crystal, symmetry, functional, result, measured
Sn2SeSO10, C2, r2SCAN, θD^el 364.2 K, -
HoAu2, I4/mmm, PBEsol, highest spin magnetic moment among all atomic sites 3.659 μ_B, "ordered moment 6.4 μB (for Ho, neutron powder diffraction)"
pyrite-type plumbic oxide, Pa-3, r²SCAN+rVV10, enthalpy of formation -1.01 eV per atom, "PbO2 (tetragonal, P42/mnm): formation enthalpy -277 kJ/mol"
Ni2Ag2In5Bi, P3m1, r2SCAN, unit-cell parameter a 4.537 Å; c lattice constant 11.87 Å, -